Q: What does r2SCAN give for Cs2RuClBr5 [I4mm]?
A: The volume is 34.4 Å³/atom.

Task: estimate the r2SCAN result for CuIn2AsTe2 [I-4m2].
Answer: lowest optical phonon at the zone centre (negative if imaginary) 44.03 cm⁻¹, mean lattice thermal conductivity at 300 K 8.785 W/(m K), lattice thermal conductivity across the c axis at 300 K 9.792 W/(m K) and mean lattice thermal conductivity at 300 K with a single isotope of each element 8.887 W/(m K)

Q: What does r2SCAN give for Ta$_3$Au$_2$ [I4/mmm, No. 139]?
A: The density of states within about 0.4 eV of the Fermi level is 0.558 states/eV per atom.

Measurements on unstrained Fe3Ge (P63/mmc) find a volume of 12.21 Å³/atom (diffraction).
Task: estimate the r2SCAN result for D03 Fe$_3$Ge (+2% (110) biaxial strain).
Answer: volume 12.1 Å³/atom

Task: estimate the MACE-MPA-0 (machine-learned potential) result for PtNi$_2$Co$_3$ [P4/mmm, No. 123].
Answer: volume 11.9 Å³/atom

Task: estimate the HSE06 result for Tl$_2$YbCl$_4$ [I4/mmm, No. 139].
Answer: volume 33.8 Å³/atom

Task: estimate the r2SCAN result for NaAlSiSe$_4$ [I-4, No. 82].
Answer: formation energy -0.92 eV/atom

Task: estimate the HSE06 result for Ba$_2$Pd$_2$TeSe [C2/m, No. 12].
Answer: mean electron effective mass 0.11 m_e

Task: estimate the LDA (VWN) result for Pd3Au [I4/mmm] (-2.25% biaxial strain in the (100) plane, other dimensions held).
Answer: density of states within about 0.2 eV of the Fermi level 1.552 states/eV per atom and mean Fermi velocity 2.507 10⁵ m/s

Q: What does r2SCAN+D3(BJ)-ATM+SOC give for LaHf2Zn3In6 [C2/m]?
A: The computed band gap is 0.00 eV.

Task: estimate the r2SCAN result for TiTa$_3$ [Cmcm, No. 63].
Answer: computed band gap 0.00 eV

When unstrained Ga2O3 (β, C2/m) is measured, the smallest direct gap is 4.9 eV (ARPES).
Q: What does HSE06 give for β-Ga$_2$O$_3$ (ε_[100] = -1.6%, uniaxial)?
A: The computed smallest direct gap is 4.188 eV.

Task: estimate the r2SCAN result for Au$_2$AgGa [P4/mmm, No. 123].
Answer: formation energy -0.07 eV/atom

Task: estimate the r2SCAN+SOC result for TiHfCAs [P6$_3$mc, No. 186].
Answer: computed band gap 0.00 eV

Task: estimate the r2SCAN result for Na$_2$LiIrBr$_6$ [P-3m1, No. 164].
Answer: formation energy -1.25 eV/atom

Q: What does PBEsol+SOC give for TaAu2 [P6/mmm]?
A: The formation energy is -0.14 eV/atom.